Simulation summary

Q: What does r2SCAN meta-GGA give for half-Heusler ZrCoSn?
A: The atomic volume is 19.4 A^3/atom.
Experiment gives ZrCoSn (P-62m) a volume of 17.48 Å³/atom (diffraction).

Q: What does r2SCAN meta-GGA give for Hf5 Mn4 Pd1 [P4/mmm, no. 123]?
A: The atomic volume is 17.0 A^3/atom.